First-principles data

## CuO (I4/m, tetragonal)
r2SCAN results
density of states within about 0.2 eV of the Fermi level: 0.551 states/eV per atom

## W3V4 (I4/mmm, tetragonal), (101) face, film thickness 9.1 Å
r2SCAN results
surface energy: 3.43 J/m2

## La3SeO3 (R-3), neutral O vacancy, 28-atom cell, from the pure elements
WC results
remark: doubtful: it includes the strain energy of another functional's geometry
formation energy: 6.41 eV

## CdZn2S2Se (Cm), Ag substituting for Cd (next to 4 S), 1 in 6
PBEsol results
remark: doubtful
net spin moment of the cell: 0.161 μB
largest spin moment on one atom: 0.025 μB

## MnFe2CoNi2 (P4/mmm)
PBEsol results
transverse speed of sound in a polycrystal: 3.453 km/s
elastic Debye temperature: 521.2 K

## Ca3PdGa3Ge2 (P31m), Sn substituting for Ge, 1 in 6
PBEsol results
density of states within about 0.4 eV of the Fermi level: 0.352 states/eV per atom

## IrTi2O5 (C2/m, monoclinic)
MACE-MPA-0 (machine-learned potential) results
remark: doubtful: the cell is unstable against strain in DFT
bulk modulus: 154 GPa

## BaLaNO (Pmc21), neutral N interstitial, 32-atom cell, from the pure elements
r2SCAN results
remark: doubtful: it relaxed to a cell whose proportions differ from the given one's by over 8%
formation energy: 0.25 eV

## PdTa2C (R-3m, rhombohedral), neutral vacant C site (Va_C), 28-atom supercell
PBEsol results
density of states within about 0.4 eV of the Fermi level: 0.586 states/eV per atom

## Ti2ZrHfN4 (R-3m, rhombohedral)
HSE06 results
density of states within about 0.2 eV of the Fermi level: 0.304 states/eV per atom

## fluorite-type HgF2
MACE-MPA-0+D3(BJ) (machine-learned potential) results
volume: 14.9 Å³/atom
experimental value: volume = 14.17 Å³/atom (diffraction)

## PdPt2Te6 (P-31m, trigonal), (11-20) face, film thickness 10.5 Å
r²SCAN+SOC results
remark: doubtful: it includes the strain energy of another functional's geometry
surface energy: 0.54 J/m2

## PtTa2Te6 (P-1)
r²SCAN+D3(BJ) results
lattice constant a: 3.673 Å
lattice constant b: 8.057 Å
lattice constant c: 8.763 Å
density: 8.993 g/cm³
mean distance to the nearest neighbour: 2.721 Å
mean distance from Pt to its 6 nearest neighbours: 2.676 Å

## CaMgV4O10 (Amm2)
r²SCAN+D3(BJ) results
mean electron effective mass: 3.13 m_e

## Pd5Se2 (C2/c, monoclinic), (001) face, film thickness 10.9 Å
HSE06 results
remark: doubtful: it includes the strain energy of another functional's geometry
surface energy: 0.71 J/m2

## HfCu2Tl2Se4 (C2/m, monoclinic), neutral vacant Cu site (Va_Cu), pure-element reservoirs, 27-atom supercell
HSE06 results
remark: doubtful: it includes the strain energy of another functional's geometry
formation energy: 1.05 eV

## PbB2Se4 (I422, tetragonal), (100) face, film thickness 3.7 Å
r²SCAN+rVV10 results
surface energy: 0.43 J/m2

## FeMnBr4 (R-3m, rhombohedral), Te substituting for Br (Te_Br) (next to 3 Mn), 1 in every 16 substituted
r2SCAN results
net spin moment of the cell: 35.07 μB
largest spin moment on one atom: 4.593 μB

## Sn6GaBa2 (Fm-3m, cubic), Si substituting for Ga (Si_Ga), 1 in every 4 substituted
PET-MAD-S 1.6 (machine-learned potential) results
substitution energy: 1.12 eV

## GaTi3 (Pm-3m, cubic), (111) face, film thickness 9.2 Å
SG4 results
surface energy: 2.14 J/m2

## Ti2TaO6 (P4_2/mnm, tetragonal)
SevenNet-l3i5 (machine-learned potential) results
lowest optical phonon at the zone centre (negative if imaginary): 65.91 cm⁻¹

## Sc3HfCu2 (P4/mmm), (110) surface, 6.8 Å film
vdW-DF results
density of states within about 0.2 eV of the Fermi level: 1.321 states/eV per atom

## InLaCa2Se2S2 (P2/m, monoclinic)
HSE06 results
mean electron effective mass: 0.52 m_e

## Mn2Ge (P63/mmc), As substituting for Ge, 25% As
PBEsol results
density of states within about 0.4 eV of the Fermi level: 0.967 states/eV per atom
spin polarisation near the Fermi level: -13.15 %
net spin moment of the cell: 14.75 μB
largest spin moment on one atom: 1.951 μB

## CoZr2Sc (Pnma, orthorhombic), (100) face, film thickness 12.3 Å
r2SCAN results
work function: 3.50 eV

## AgBa2B2O6 (C2/m, monoclinic), Si substituting for B (Si_B), 1 in every 6 substituted
HISS results
remark: doubtful: the average over energy may be far from the value at the Fermi level itself, and can even change the other way
density of states within about 0.4 eV of the Fermi level: 0.078 states/eV per atom

## Sr4As2Te (Fd-3m, cubic), Ba substituting for Sr (Ba_Sr), 3.12% Ba-doped
TASK results
theoretical widest gap near the Fermi level: 2.841 eV
theoretical gap between filled and empty levels: 2.841 eV

## TiPd3 (I4/mmm), (100) surface, 7.7 Å film
PBEsol results
surface energy: 2.16 J/m2

## Ni2CoMgC (P4/mmm, tetragonal), neutral antisite Mg on the Co sublattice (Mg_Co), pure-element reservoirs, 30-atom supercell
r2SCAN results
formation energy: 1.08 eV

## NbKO3 (R-3, rhombohedral), (10-11) face, film thickness 9.1 Å
MACE-MPA-0 (machine-learned potential) results
surface energy: 0.32 J/m2

## ZnCuPtY3Mg3 (P3, trigonal), neutral vacant Y site (Va_Y), pure-element reservoirs, 27-atom supercell
r²SCAN+SOC results
remark: doubtful: it includes the strain energy of another functional's geometry
formation energy: 2.99 eV

## Co2MoNbSi2 (Pmn2_1, orthorhombic)
r²SCAN+rVV10 results
volume: 12.7 Å³/atom